Q: What does r2SCAN+U give for MgMo2O4 (space group Fd-3m)?
A: The density is 5.49 g/cm³ and the energy above competing phases is -4 meV/atom.

Task: estimate the hybrid DFT (HSE06) result for AgCuHgGeS4 (space group I-4).
Answer: calculated least direct gap 1.04 eV and calculated band gap with spin-orbit coupling 1.03 eV

Q: What does DFT (r2SCAN) give for MnRuAs (space group P-62m)?
A: The formation energy is -0.39 eV per atom.

Q: What does DFT (r2SCAN) give for In24RhSi23O72 (space group C2)?
A: The density is 4.79 g/cm³, the energy above competing phases is 124 meV/atom and the cohesive energy is 5.44 eV/atom.

Q: What does DFT (r2SCAN) give for MnRh6Zn5 (space group Cmmm)?
A: The mean energy of a set of vacancies is 1.54 eV.

Q: What does DFT (r2SCAN) give for Zr3Ga (space group Pm-3m)?
A: The density is 6.96 g/cm³, the energy above competing phases is 47 meV/atom, the cohesive energy is 5.33 eV/atom and the states at Fermi level is 0.64 per eV per atom.

Experimentally, BiOCl (P4/nmm) has a formation enthalpy of -87.3 kcal/mol (298 K).
Q: What does r2SCAN+rVV10 give for tetragonal bismuth chloride oxide (no spin)?
A: The formation energy is -1.50 eV per atom.

Task: estimate the r2SCAN, from the Fermi surface result for HfTiC2 (space group R-3m).
Answer: mean plasma frequency 3.79 eV

Q: What does DFT (r2SCAN) give for eta-Nb4Ni2C(111)?
A: The adsorption energy of H by r2SCAN is -1.08 eV.

Q: What does r2SCAN+U give for beta-VTeO4(010)?
A: The adsorption energy of H2O on a metal or metalloid ion is -0.74 eV, the adsorption energy of NH3 on a metal or metalloid ion is -0.98 eV and the adsorption energy of H2O on a metal or metalloid ion less that of NH3 is 0.24 eV.

Q: What does DFT (r2SCAN) give for Cu6AlGe (space group Pmm2)?
A: The formation energy is -0.09 eV per atom.

Task: estimate the r2SCAN, from the Fermi surface result for τ-manganese aluminum (space group P4/mmm).
Answer: mean plasma frequency 4.15 eV

Q: What does DFT (r2SCAN) give for interstitial Ne in Pt5In (space group Cmmm)?
A: The binding energy of one added Ne atom is -6.38 eV, the volume that one added Ne atom takes up is 21.2 Å³ and the change of the cell's net moment with one Ne atom added is 0.00 μB.

Task: estimate the r2SCAN+U result for Ca3Mo2O7 (space group Cc).
Answer: density 4.62 g/cm³ and energy above competing phases 10 meV/atom

Task: estimate the r2SCAN+rVV10 result for K2Ag2GeS4 (space group Fddd).
Answer: density 3.78 g/cm³, energy above competing phases -12 meV/atom and cohesive energy 3.52 eV/atom

Task: estimate the HSE06, as a correction to r2SCAN+rVV10 result for La3Si6N11(110) (space group P4bm) (remark: a learned potential puts a cut that couldn't be used 0.34 J/m² lower).
Answer: ionisation energy by HSE06 at the most stable face 3.86 eV and electron affinity by HSE06 -0.41 eV

Task: estimate the DFT (r2SCAN) result for the (20-21) surface of SrRh6Si3As (space group P-6m2).
Answer: adsorption energy of CO by r2SCAN -2.51 eV

When CuInSeS (alloy, I-42d) is measured, the band gap is 1.2 eV.
Task: estimate the DD-r2SCANH with spin-orbit coupling result for CuInSeS (space group I212121).
Answer: calculated band gap 0.77 eV

Q: What does r2SCAN+rVV10 give for Li4Ge5O12 (space group P-1)?
A: The magnetic moment is 0.00 μB per atom.

Q: What does r2SCAN+rVV10 give for Bi3In3S8 (space group R-3m) (remark: with most of the surface rearranged)?
A: The elongation of the equilibrium shape is 1, the flatness of the equilibrium shape is 1.253, the share of the equilibrium shape on its main form of face is 26 %, the mean surface energy of the equilibrium shape is 0.31 J/m², the formation energy of a 5 nm particle is -0.421 eV per atom and the sphericity of the equilibrium shape is 0.94.

Task: estimate the r2SCANh result for La7InAl7SbO24 (space group P1).
Answer: lowest optical vibration at Γ 65 cm⁻¹ and highest vibration at Γ, without the longitudinal shift 807 cm⁻¹

Q: What does PET-OMAD, anharmonic (SCPH), on a structure that the potential relaxed and DFT didn't give for ringwoodite (magnesium orthosilicate) (temperature: 300)?
A: The lowest static frequency in the superlattice at 300 K by SCPH in a learned potential is 177 cm⁻¹, the static frequency of the softest mode that doubles the cell at 300 K by SCPH in a learned potential is 177 cm⁻¹, the anharmonicity σ, with zero-point motion, at 300 K by SCPH in a learned potential is 0.20, the vibrational free energy at 300 K by SCPH in a learned potential is 71.7 meV per atom, the temperature from which it is stable by SCPH in a learned potential is 0.0 K and the anharmonicity σ, without zero-point motion, at 300 K by SCPH in a learned potential is 0.17.

Q: What does DFT (r2SCAN) give for a neutral Hf vacancy in Ca4Hf4O11 (space group Pm)?
A: The change of the net moment by a vacancy is 0.00 μB.

Q: What does G0W0 with spin-orbit coupling give for TlSbCl4 (space group P21/c)?
A: The calculated band gap is 4.91 eV.